DFT results

crystal & space group & system & functional & result & expt. \\
\hline
rocksalt zirconium monocarbide & Fm$\bar{3}$m, No. 225 & [111] axis strained uniaxially by +1% & DFT (PBEsol) & cell volume per atom 12.8 Å^3/atom & unstrained ZrC (Fm-3m): volume = 12.98 Å³/atom (298 K, diffraction) \\
L12 Pt$_{3}$In & Pm$\bar{3}$m, No. 221 & - & r2SCAN meta-GGA & density of states N(E) averaged over approximately E$_{F}$ ± 0.2 eV 0.732 states/eV per atom; average Fermi velocity 4.147 10⁵ m/s & - \\
V$_{2}$AlC (vanadium aluminum carbide) & R$\bar{3}$m, No. 166 & - & r2SCAN meta-GGA & cell volume per atom 12.1 Å^3/atom & - \\
LaPt$_{2}$Cu & Cmmm, No. 65 & - & HSE06 hybrid DFT & cell volume per atom 18.4 Å^3/atom & - \\